Simulation summary

| Crystal | Space group | Case | experiment | Functional | Result |
|---|---|---|---|---|---|
| hexagonal FeInO3 | P63/mmc | - | - | r²SCAN+U | net magnetization 0.00 μB per atom |
| CaPdSi3 | Cmm2 | - | - | anisotropic Eliashberg theory in r²SCAN | T_c (anisotropic Eliashberg, r2SCAN) 2.2 K |
| Ge4Ir6As4S9 | Cmc21, orthorhombic | - | - | DFT (r2SCAN) | mass density 8.54 g/cm^3; energy relative to competing phases 34 meV per atom; cohesive energy E_c 4.78 eV per atom |
| CsCl-type MgRh | - | - | volume = 14.88 Å³/atom (diffraction) | DFT (r2SCAN) | atomic volume 14.8 Å³ per atom |
| Na5InS2 | P4/nmm, tetragonal | - | - | r²SCAN+rVV10 | net magnetization 0.00 μB per atom |
| KNi2Se3 | R-3m, rhombohedral | - | - | DFT (r2SCAN) | net magnetization 0.00 μB per atom |
| Ac2BiTe | R-3m, rhombohedral | - | - | isotropic Eliashberg theory in PBEsol | T_c (isotropic Migdal–Eliashberg) 0.0 K |
| InSiHSe4 | P2, monoclinic | element: Se | - | r²SCAN, with a core hole | mean E_B(Se 3d5/2) with the core hole included 53.98 eV; ΔE_B of Se 3d5/2 (max − min over sites) 2.54 eV |
| La2WO6 | P2/c | - | La2WO6 (Pmn21): volume = 15.04 Å³/atom (298 K, diffraction) | DFT (r2SCAN) | atomic volume 14.3 Å³ per atom |
| Ni2HgIn9 | P6/mmm, hexagonal | - | - | DFT (r2SCAN) | net magnetization 0.00 μB per atom |
| Zn5SeS4 | Imm2 | - | - | hybrid DFT (HSE06) | net magnetization 0.00 μB per atom |
| AgCd(NO2)3 | R3, rhombohedral | - | - | DFT (r2SCAN) | heat of formation -0.30 eV per atom |
| CdZn2PBr3 | Pm, monoclinic | - | - | r²SCAN+rVV10 | total (electronic + ionic) dielectric constant 8.3 |
| ThCoAl | C2/m, monoclinic | - | - | DFT-PBEsol | current spin polarization (I_maj − I_min)/(I_maj + I_min) 0.0 % |
| MoRuZn | P4/mmm, tetragonal | - | - | DFT (r2SCAN) | net magnetization 0.00 μB per atom |
| LaThN2Cl | P3m1, trigonal | temperature: 300 | - | Boltzmann equation in PET-MAD, on a structure that the potential relaxed and DFT didn't | coherence fraction κ_C/κ_L at 300 K (MLIP, BTE) 1 %; MLIP-BTE ratio of four-phonon to total scattering for heat-conducting modes at T = 300 K 7 %; phonon MFP at 50% of cumulative κ_L at 300 K from the Boltzmann transport equation with an MLIP 32.9 nm |
| LiAl2Se3I | Cm, monoclinic | - | - | r²SCAN+rVV10 | lowest optical phonon frequency at Γ 38 cm^-1; maximum phonon frequency ω_max at Γ (with NAC) 428 cm^-1; mean infrared-active phonon frequency 142 cm^-1 |
| NaZnP | P4/nmm, tetragonal | - | - | DFT (r2SCAN) | m*_DOS,e 0.50 m₀; lightest principal electron mass 0.19 m₀; m*_e along the heaviest axis 4.48 m₀; energy separation to the next conduction band at the CBM 0.48 eV; hole density-of-states effective mass 2.06 m₀; m_h* along the lightest direction 0.32 m₀ |
| Pd3TlBiS2 | R-3m, rhombohedral | - | - | DFT (r2SCAN) | net magnetization 0.00 μB per atom |
| La2Pd2I | C2/m, monoclinic | - | - | DFT (r2SCAN) | net magnetization 0.00 μB per atom |
| LaIrSi | I41md, tetragonal | - | LaIrSi (P213): band gap = 0 eV (a metal, no gap) | DFT-PBE | calculated bandgap 0.00 eV |
| TlF | P4/nmm, tetragonal | - | - | r²SCAN+rVV10 | lowest optical phonon frequency at Γ 38 cm^-1; maximum phonon frequency ω_max at Γ (with NAC) 346 cm^-1; smallest principal static dielectric constant 10.26 |
| Ca2ZnSi2O7 | P-421m, tetragonal | - | - | DFT (r2SCAN) | m_h* along the heaviest direction 5.98 m₀; vertical energy spacing from the valence band edge to the next band below 0.22 eV; minimum energy separation to the next conduction band for states near the CBM 1.59 eV; minimum splitting between the top two valence bands near the VBM 0.00 eV; absolute CBM offset between spin channels 0.00 eV; depth of the highest opposite-spin valence state below the valence band maximum 0.00 eV |
| Pd3Te2 | Cmcm, orthorhombic | - | - | r²SCAN, for the best-conducting or the mean polarisation | energy ħω_pl of the lowest plasma resonance (highest-conductivity or mean polarisation) 16.37 eV |
| KCuTe2 | P4/nmm, tetragonal | - | - | r²SCAN+rVV10 | calculated bandgap 0.00 eV |
| GdGeSbO6 | P312 | - | - | DFT (r2SCAN) | mass density 6.64 g/cm^3; energy relative to competing phases -14 meV per atom; cohesive energy E_c 5.39 eV per atom |
| Rb4ZnSbCl3 | P63/mmc, hexagonal | - | - | hybrid DFT (HSE06) | calculated E_g (direct) 1.27 eV; calculated electronic band gap E_g with SOC included 1.06 eV; mass density 3.29 g/cm^3; energy relative to competing phases 2 meV per atom |
| Pb2GeF8 | C2/m, monoclinic | - | - | DFT (r2SCAN) | atomic volume 15.6 Å³ per atom |
| NaSnN | P63mc, hexagonal | - | - | DFT (r2SCAN) | heat of formation -0.16 eV per atom |
| TaO2(ClO2) | Cc, monoclinic | - | - | r²SCAN+rVV10 | mass density 5.49 g/cm^3; energy relative to competing phases 229 meV per atom; cohesive energy E_c 5.16 eV per atom |
| Zr5Bi3P | P63/mcm, hexagonal | - | - | DFT-PBEsol | full-QHA α_V/3 at 300 K (PBEsol) 10.9 10⁻⁶/K; fraction of the positive thermal expansion canceled by negative-Grüneisen modes at 300 K (PBEsol) 0.0 % |
| ScBi | P63/mmc, hexagonal | - | - | phonons alone in r²SCAN, at 300 K | electron MFP at 300 K from r²SCAN 26.3 nm |